First-principles data

Compound	Space group	experiment	Theory	Remark	Result
Mn₆FeNi₇	P4/mmm, tetragonal	-	MEAM (force field)	without LO-TO splitting	maximum zone-center phonon frequency (no LO-TO splitting) 304 cm-1
cubic perovskite SZO	-	SrZrO3 (Pnma): volume = 13.79 Å³/atom (diffraction)	rigid-ion Morse (force field)	-	cell volume per atom 14.4 Å^3/atom